First-principles data

Compound & Symmetry & System & Method & Remark & Volume [Å³ per atom] & measured \\
\hline
Al$_4$Ge$_3$SiY$_4$ & Amm2, #38 & - & GGA-PBEsol & - & 19.7 & - \\
ZnAl2O4 spinel & Fd-3m & -1.5% biaxial strain in the (001) plane & revPBE & - & 9.8 & unstrained ZnAl2O4 (Fd-3m): volume 9.44 Å³/atom (diffraction) \\
Pb$_2$W & P6$_2$22, #180 & - & AM05 & doubtful & 21.4 & - \\
CdZnF4 & Cmmm & -2% uniaxial strain along [100] & AM05 & - & 13.1 & - \\
B2 RuTi & - & - & GGA-PBEsol & - & 14.1 & volume 14.42 Å³/atom (diffraction) \\
hcp Ru & P63/mmc & - & r2SCAN meta-GGA & - & 13.5 & volume 13.57 Å³/atom (diffraction) \\
ZrSiC2 & P3m1 & at 9 GPa & GGA-PBEsol & - & 12.5 & - \\
Cl$_2$Se$_3$ & P2$_1$/c, #14 & -2.4% uniaxial strain along [100] & PET-MAD-S 1.6+D3(BJ) (machine-learned potential) & - & 25.9 & - \\
orthorhombic GeMgN$_2$ & - & -2% biaxial strain in the (001) plane & DFT-LDA & - & 11.2 & - \\
Ta & Im$\bar{3}$m, #229 & - & PBE+SOC & - & 18.3 & volume 18.06 Å³/atom (diffraction) \\
CuAu-ordered GaInP$_2$ & P$\bar{4}$m2, #115 & -2% biaxial strain in the (001) plane & DFT-LDA & - & 21.5 & - \\
BrCl$_2$CsPb perovskite & P4/mmm, #123 & -2% uniaxial strain along [100] & SevenNet-l3i5 (machine-learned potential) & - & 39.0 & - \\